DFT results

According to r2SCAN, neutral antisite Sn on the Te sublattice in SnIn$_2$Te (No. 122) (32-atom supercell) has a mean outward shift of the defect site's first shell of neighbours of -0.084 Å and a largest shift of a host atom of 0.136 Å. At the PBEsol level, the (11$\bar{2}$0) surface of CrRbSe$_2$ (No. 160) (film 5.7 angstroms in thickness) shows a net moment of 0.58 μB per atom. According to HSE06, AuAgFr$_2$Cl$_6$ (No. 139) has a volume of 32.9 Å³ per atom. According to r2SCAN, a Hf-on-Ti substitution in Ti$_2$Te (No. 139) (1 in every 18 substituted) has a density of states within about 0.4 eV of the Fermi level of 0.807 states/eV per atom. According to PBEsol, an Y-on-Ba substitution (site 1 of 2) in BTO (BaTiO$_3$) (No. 20) (1 in every 6 substituted) (remark: doubtful) has a net spin moment of the cell of 0.390 μB and a largest spin moment on one atom of 0.150 μB. At the PBEsol level, a thin film exposing the (110) face of GaCoMnNb (thickness ≈ 10 Å, Fe substituted for the outermost Co) shows a mean distance to the nearest neighbour of 2.486 Å, a height between the outermost atoms of 8.569 Å and a distance from a replaced site to the nearest atom of the rest of the film of 2.408 Å. According to HISS, SrCuGe (P4/nmm) has a density of states within about 0.4 eV of the Fermi level of 0.390 states/eV per atom. At the HSE12s level, Ni$_2$PdPtFe$_2$ (No. 123) (remark: doubtful: the run may have ended in a false, metastable or unconverged electronic or spin state) shows a density of states within about 0.2 eV of the Fermi level of 0.323 states/eV per atom, a spin polarisation near the Fermi level of -34.97 % and a largest spin moment on one atom of 3.474 μB. According to B3LYP, Sn substituting for Ga (site 2 of 2) in GaAl3As4 (P3m1) (25% Sn) (remark: doubtful) has a net spin moment of the cell of 0.500 μB and a largest spin moment on one atom of 0.088 μB. According to LDA, CaV2O5 (P21/m) has a largest spin moment on one atom of 0.994 μB. According to r2SCAN0, In2GaAsSb2 (I-4m2) has a computed widest gap near the Fermi level of 1.056 eV and a computed gap between filled and empty levels of 1.056 eV. According to PBEsol, a Ge-on-Ga substitution (site 1 of 3) in Ga$_4$PdRh$_3$La$_2$ (No. 21) (1 in every 12 substituted) (remark: doubtful: the k-mesh, or the interpolation on it, may be too coarse) has a lattice constant a of 6.005 Å and a lattice constant b of 6.042 Å. At the HISS level, a neutral Hf-site vacancy in HfSiC$_2$ (No. 115) (32-atom supercell) shows a computed widest gap near the Fermi level of 1.585 eV and a computed gap between filled and empty levels of 1.585 eV. At the r2SCAN level, the (001) surface of CrSbSe (No. 198) (film 12.6 angstroms in thickness) shows a computed band gap of 0.22 eV. In experiments on bulk SnS (orthorhombic layered, Pnma), the band gap is 1.15 eV (80 K, optical absorption). At the HSE06 level, the (100) surface of tin(II) sulfide (SnS) (No. 87) (film 11.1 angstroms in thickness) shows a computed band gap of 1.92 eV. At the HSE12s level, the (110) surface of LaMg$_3$Ca$_2$ (No. 123) (film 11.0 angstroms in thickness) (remark: doubtful: it includes the strain energy of another functional's geometry) shows a surface energy of 0.64 J/m². According to PBEsol, Pb$_2$HgSr$_4$ (No. 166) has a shear modulus (Hill average) of 18.95 GPa, a Young's modulus (Hill average) of 46.40 GPa, an elastic constant C11 of 54.17 GPa, an elastic constant C12 of 15.95 GPa, an elastic constant C13 of 14.98 GPa and an elastic constant C33 of 52.50 GPa. At the PET-MAD-S 1.6 (machine-learned potential) level, Sr substituting for La in Mg9LaY2 (R-3m) (1 in 4) shows a substitution energy of 0.20 eV. At the r2SCAN level, the (100) surface of Al$_2$CuNiLa (No. 129) (film 10.6 angstroms in thickness) shows a mean distance to the nearest neighbour of 2.559 Å, a distance between the film's outermost nuclei of 8.781 Å and a shortest distance between two atoms of 2.379 Å. According to HISS+SOC, a thin film exposing the (100) face of Fr$_4$OCl$_2$ (thickness t ≈ 14 Å (ordered-cell indices), Cs substitution at the outermost Fr sites) has an ionization potential of 3.15 eV. At the r2SCAN+SOC level, the (110) surface of La4CuZn (P4/mmm) (10.5 Å film) shows a density of states within about 0.2 eV of the Fermi level of 1.182 states/eV per atom. At the BEEF-vdW level, a (110) film of NbRh2Al (about 8 Å thick, with Ga for the outermost Al) shows a density of states within about 0.2 eV of the Fermi level of 0.870 states/eV per atom. At the TASK level, the (11$\bar{2}$0) surface of CuCo (No. 166) (film 7.4 angstroms in thickness) shows a net moment of 0.96 μB per atom. At the r2SCAN level, rock-salt vanadium mononitride shows a density of states within about 0.4 eV of the Fermi level of 0.867 states/eV per atom. At the LDA level, the (11$\bar{2}$0) surface of In$_4$CuPt$_2$ (No. 166) (film 4.3 angstroms in thickness) (remark: doubtful: it includes the strain energy of another functional's geometry) shows a surface energy of 1.18 J/m². At the PBEsol level, an In-on-Si substitution (next to 2 Nb, 9 Si and 3 Ta) in Nb$_2$TaSi$_6$ (No. 21) (1 in every 24 substituted) shows a density of states within about 0.4 eV of the Fermi level of 0.319 states/eV per atom. According to PBEsol, Sr substituting for Sc (site 2 of 2) in Y3ScO6 (R-3) (1 in 4) has a net spin moment of the cell of 0.974 μB and a largest spin moment on one atom of 0.042 μB. According to r2SCAN, the (010) surface of GaZnAgS$_3$ (No. 8) (film 3.8 angstroms in thickness) has an ionization potential of 6.04 eV. At the r2SCAN level, AuCuIn2Sn4 (P3m1) shows a lattice constant a of 4.342 Å and a lattice constant c of 12.13 Å. At the r2SCAN+D3(BJ)-ATM level, a Ga-on-Si substitution in Sn$_2$HfSiO$_8$ (No. 119) (1 in every 4 substituted) shows a substitution energy of 5.65 eV. At the HSE06 level, half-Heusler PbPtHf shows a computed smallest direct gap of 1.454 eV and a hole mass (harmonic mean over directions) of 0.264 m_e. At the r2SCAN level, PtHf$_6$P$_2$ (No. 189) shows a lattice constant a of 7.352 Å, a lattice constant c of 3.574 Å, a density of 13.18 g/cm³, a mean distance to the nearest neighbour of 2.730 Å and a shortest distance between two atoms of 2.635 Å.